crystal, symmetry, case, method, remark, result, experimental value
trigonal sodium technetium oxide (NaTc3O9), No. 164, -, DFT (PBEsol), -, degree of current spin polarization (negative when minority-spin dominated) 0.0 %, -
rhombohedral thallium bismuth sulfide (TlBiS2), No. 166, -, r2SCAN meta-GGA, -, "lowest optic-mode frequency ω_opt,min 39 cm-1; lowest polar phonon frequency 39 cm-1; width of the negative-permittivity region between 30 and 330 cm⁻¹ 73 cm-1", -
monoclinic VO2F, No. 7, -, HSE06 hybrid DFT, -, theoretical Eg 3.14 eV, -
rhombohedral Li2WO6Te, No. 146, wavelength: 1064, "at 1064 nm, r²SCAN carried to HSE06's gap by Miller's rule", -, maximum phase-matched effective nonlinear coefficient at 1064 nm 3.61 pm/V; nonlinear optical figure of merit d²/n³ for phase matching at 1064 nm 1.65 pm²/V²; orientationally averaged second-order non-linear coefficient d for a 1064 nm pump 6.98 pm/V; d_max at 1064 nm for E(2ω) ∥ E(ω) 10.70 pm/V, -
tetragonal strontium lead selenide (Sr2PbSe3), No. 139, -, r²SCAN+rVV10, -, net spin moment 0.00 μ_B/atom, -
orthorhombic YSeCl, No. 59, -, DD-r²SCANH with spin-orbit coupling, -, offset of the lowest direct gap above the band gap computed with DD-r²SCANH 0.09 eV, -
monoclinic actinium magnesium hafnium oxide (Ac2MgHfO6), No. 14, -, HSE06 hybrid DFT, -, net spin moment 0.00 μ_B/atom, -
monoclinic Dy2O6S, No. 15, -, r2SCAN meta-GGA, 4f moments left out, net spin moment 0.00 μ_B/atom, -
trigonal titanium carbide (Ti6C), No. 164, -, r2SCAN meta-GGA, -, average volume per atom 15.6 A^3/atom, -
CsTa2HO5, I41md, -, r2SCAN meta-GGA, -, average volume per atom 15.7 A^3/atom, -
Pd5Cu2In, P4/mmm, -, r2SCAN meta-GGA, -, ρ_calc 11.00 g cm⁻³; energy above the convex hull of competing phases 13 meV atom⁻¹; atomisation energy per atom 4.14 eV per atom; density of states at the Fermi level 0.47 per eV per atom, -
hexagonal magnesium iridium germanide (Mg2Ir3Ge), No. 194, -, "a learned potential, quasi-harmonic to first order, on a structure that the potential relaxed and DFT didn't", -, "orientationally averaged coefficient of linear thermal expansion α at room temperature from a machine-learned interatomic potential 12.1 ppm/°C; mean linear thermal expansion coefficient from 300 to 1000 K predicted by a machine-learning potential 12.5 ppm/°C; average Grüneisen parameter at room temperature from a machine-learning potential 2.62; (∂P/∂T)_V at room temperature from a machine-learned interatomic potential 6.47 MPa/K; axial thermal expansivity along a at room temperature using a machine-learned force field 14.3 ppm/°C; αb (300 K, MLIP) 14.3 ppm/°C", -
rhombohedral lithium radium chloride (LiRaCl3), No. 167, -, DFT (PBEsol), -, average volume per atom 23.4 A^3/atom, -
rhombohedral Lu2B2N, No. 166, -, r2SCAN meta-GGA, -, transparency bandwidth above the lowest plasmon energy 0.00 eV; photon-energy span of the hyperbolic band 0.15 eV; C* 6; L* colour parameter 68; color coordinate a* 0.00; CIE 1976 colour parameter b* 6, -
cubic Hf2PdCu intermetallic, No. 225, -, DFT (PBE), -, average volume per atom 17.8 A^3/atom, -
CaAl3C3, R3m, -, "a learned potential, which relaxed it where DFT didn't", -, "relaxed volume (MLIP only) 12.66 A^3/atom; formation energy (MLIP relaxation, no DFT) -0.131 eV per atom; energy above hull (E_hull) from relaxation with only a machine learning interatomic potential 208 meV atom⁻¹", -
K2BeSnS4, I-42m, -, "at 0 K, r²SCAN+rVV10", -, max. clamped EO coefficient rij 3.44 pm/V; maximum n³r (clamped) 30.7 pm/V; best-direction ratio of clamped n³r to the dielectric constant along the field 4.01 pm/V, -
Ca2MgP2, Cmc21, -, r2SCAN meta-GGA, -, average volume per atom 23.6 A^3/atom, -
tetragonal zinc gallium tantalum nitride (Zn2GaTaN4), No. 121, "temperature: 300, grain: 20", Boltzmann equation in PBEsol, -, isotropic average of κph at room temperature from the Peierls-Boltzmann equation at the PBEsol level 45.54 W m⁻¹ K⁻¹; PBEsol lattice thermal conductivity at room temperature for a grain size of 20 nm 7.80 W m⁻¹ K⁻¹, -
BaPb2P2, P63/mmc, -, r²SCAN+rVV10, -, highest hole effective mass in any crystal direction 0.36 m_0; splitting between the top two valence bands at the VBM 0.88 eV; smallest splitting between the lowest and next conduction bands near the conduction band minimum 0.20 eV; closest approach in energy of the top valence band to the next lower band around the VBM 0.67 eV; larger of the average electron and hole effective masses 0.23 m_0, -
orthorhombic Cs2GeI3Cl, No. 36, -, r²SCAN+rVV10, -, ρ_calc 4.14 g cm⁻³; energy above the convex hull of competing phases 11 meV atom⁻¹; atomisation energy per atom 2.94 eV per atom, -
Cs3VO(CO3)(O2)2, Cm, -, HSE06 hybrid DFT, -, theoretical Eg 4.08 eV, -
Ca3SbP, Pm-3m, -, r²SCAN+rVV10, -, enthalpy of formation -1.17 eV per atom, -
orthorhombic SnBrCl, No. 62, -, r²SCAN+rVV10, -, net spin moment 0.00 μ_B/atom, -
monoclinic hafnium nitride (Hf4N5), No. 12, -, DFT (PBE), -, average volume per atom 12.9 A^3/atom, -
tetragonal Ti2Tc intermetallic, No. 139, -, "phonons alone in r²SCAN, at 300 K", -, mean free path of conduction electrons at room temperature with the r2SCAN meta-GGA 2.1 nm, -
tetragonal Hf2In5 intermetallic, No. 127, -, r²SCAN+rVV10, -, net spin moment 0.00 μ_B/atom, -
orthorhombic TeO2, No. 19, -, r²SCAN+rVV10, -, enthalpy of formation -1.12 eV per atom, TeO2 (P41212): formation enthalpy = -322.6 kJ/mol (298 K)
krutaite (CuSe2), -, -, r2SCAN meta-GGA, -, average volume per atom 19.2 A^3/atom, CuSe2 (Pnnm): volume = 19.43 Å³/atom (diffraction)
Li2RuSi, P4/nmm, -, r2SCAN meta-GGA, -, net spin moment 0.00 μ_B/atom, -
tetragonal BiLaOS2, No. 129, -, r²SCAN+rVV10, -, "theoretical smallest direct band-gap energy Eg,dir 1.02 eV", "optical gap = 1.0 eV (from a Tauc plot that assumes a direct transition, at an unstated temperature, by diffuse reflectance, on a powder)"
cubic NaCaHg2 intermetallic, No. 225, -, r2SCAN meta-GGA, -, minimum over directions of the r2SCAN phonon-limited resistivity ρ at room temperature 19.90 micro-ohm cm; resistivity anisotropy ρ_max/ρ_min (r2SCAN) 1; r2SCAN electron-phonon resistivity at 77 K in the Ziman approximation 4.71 micro-ohm cm; r2SCAN phonon-limited TCR at room temperature 0.34 % per K; electron momentum relaxation time at room temperature (Drude model) 5.1 fs; plasma energy ħω_p (r2SCAN) 6.95 eV, -